Computed values

Task: estimate the r2SCAN result for the (210) surface of Be2AuRh [Fm-3m, cubic].
Answer: work function φ 4.69 eV

Q: What does r2SCAN give for Pt3PdNi4 [P4/mmm, tetragonal]?
A: The shear modulus of elasticity is 93 GPa and the E is 246 GPa.

Q: What does r2SCAN give for Li2Se2 [P-1, triclinic]?
A: The calculated smallest valence-to-conduction band separation at the same k-point is 1.12 eV.

Task: estimate the HSE06 result for PdCu8Sr7O16 [C2/m, monoclinic].
Answer: mean atomic volume 13.0 Å3/atom

Task: estimate the r²SCAN+rVV10 result for the (100) surface of MgZr3N4 [I4/mmm].
Answer: work function φ 2.12 eV

Q: What does r2SCAN give for In2AcCa [Fm-3m, cubic]?
A: The formation energy per atom is -0.57 eV/atom.

Q: What does G0W0 with the Wannier-Mott model (from r²SCAN) give for Sc2S3 [Fddd] (remark: with the binding by the Wannier-Mott model)?
A: The calculated E_g^opt (G0W0+BSE) is 2.44 eV and the lowest G₀W₀-BSE excitation energy at Q = 0 is 2.48 eV.
In the lab, it shows a band gap of 2.8 eV.

Q: What does HSE06 give for stannite-type SnHgCu2Se4?
A: The calculated E_gap is 0.30 eV.
In the lab, it shows a band gap of 0.17 eV (tetragonal).

Task: estimate the r2SCAN result for the (10-11) surface of Pd5Sc [P6/mmm, hexagonal] (remark: perhaps lowered by a distortion).
Answer: specific surface energy 1.34 J m-2

Q: What does r2SCAN give for the (110) surface of G-phase Co16Nb6Ge7 (remark: on the Co side of (110), with the saddle 0.63 eV below the gas)?
A: The r2SCAN activation energy for H2O dissociation from the gas phase is 0.00 eV.

Task: estimate the r²SCAN+rVV10 result for Cr2P [Imm2, orthorhombic] (no spin).
Answer: formation energy per atom -0.23 eV/atom

Task: estimate the HSE06, as a correction to r²SCAN result for the (10-10) surface of MgMoN2 [P63/mmc] (remark: about 0.4 eV more on a face of like energy).
Answer: HSE06 ionization potential 3.07 eV and electron affinity χ calculated with HSE06 1.82 eV

Task: estimate the r2SCAN result for the (101) surface of FeB-type HfB [Pnma].
Answer: non-dissociative CH4 adsorption energy with the r2SCAN functional -0.25 eV

Q: What does r2SCAN give for CuY3O6 [P-1, triclinic]?
A: The shear modulus of elasticity is 68 GPa and the E is 178 GPa.

Q: What does r2SCAN give for Ga4NiCa [Cmcm, orthorhombic]?
A: The mean atomic volume is 17.1 Å3/atom.

Q: What does r2SCAN give for Ga2Co3Ta [P-3m1, trigonal]?
A: The formation energy per atom is -0.27 eV/atom.

Q: What does r2SCAN give for the (010) surface of Ag23LiS8F8 [P1, triclinic] (remark: perhaps lowered by a distortion)?
A: The specific surface energy is 0.40 J m-2.

Q: What does r²SCAN+U give for wolframite-type MoZnO4?
A: The compression modulus is 150 GPa.

Task: estimate the HSE06 result for In2CaSe4 [R-3m, rhombohedral].
Answer: calculated smallest valence-to-conduction band separation at the same k-point 0.85 eV and calculated E_g (with SOC) 0.70 eV

Q: What does the study of adsorption in the RPA (on RPBE's orbitals and structures) give for the (001) surface of ZrHfSb [I4/mmm, tetragonal] (sites: 2)?
A: The energy of on-top CO relative to the most favourable alternative site in the random-phase approximation is 0.04 eV.

Task: estimate the r2SCAN result for TbB12 [Fm-3m, cubic] (remark: 4f levels left out).
Answer: calculated E_gap 0.00 eV
Experimentally, it has a band gap of 0 eV (UB12 type, metallic, no gap).

Q: What does r²SCAN+rVV10 give for famatinite-type Cu3AsSe4?
A: The compression modulus is 72 GPa.

Task: estimate the LDA result for VTa11N12 [R32, rhombohedral].
Answer: shear modulus of elasticity 263 GPa and E 640 GPa

Task: estimate the the study of adsorption in HSE06 (starting from r²SCAN's structures) result for the (112) surface of CuZrGe2 [P4/nmm, tetragonal].
Answer: E_ads(H) from HSE06 -0.69 eV, OH adsorption energy (HSE06) -1.275 eV and ΔE_ads(H) − ΔE_ads(OH) (HSE06) 0.59 eV

Task: estimate the r2SCAN result for the (111) surface of ScBi3O6 [Ia-3, cubic].
Answer: specific surface energy 0.18 J m-2

Q: What does evGW0 from r²SCAN give for AlInN2 [Pmc21, orthorhombic]?
A: The minimum direct band gap (evGW0) is 2.94 eV.
Experimentally, Al0.5In0.5N (alloy, wurtzite, P63mc) has an optical gap of 2.56 eV (film, sputtered on sapphire, degenerate n-type 10^20-10^21 cm-3, Burstein-Moss shifted).

Task: estimate the r2SCAN result for the (212) surface of Ga2AuTi [P4/mmm, tetragonal].
Answer: specific surface energy 1.35 J m-2

Task: estimate the r2SCAN result for the P_i defect in Ti6ZnN4 [Cmcm, orthorhombic].
Answer: difference in total cell magnetic moment (with minus without one interstitial P atom) 0.00 μ_B

Task: estimate the r2SCAN result for V2CaO6 [Pnma, orthorhombic].
Answer: compression modulus 102 GPa
When V2CaO6 (C2/m) is measured, the bulk modulus is 49.1 GPa (powder, high-pressure synchrotron X-ray diffraction).

Task: estimate the r2SCAN result for Zn4SeS3 [P-43m].
Answer: high-frequency dielectric constant ε_∞ (r2SCAN) 5.66

Task: estimate the r2SCAN result for the (211) surface of Ni7VSi16 [Fm-3m, cubic].
Answer: specific surface energy 1.41 J m-2

Task: estimate the r²SCAN+U result for the (10-1) surface of Mo15Y16SbO48 [P-1, triclinic] (remark: may be polar).
Answer: specific surface energy 1.49 J m-2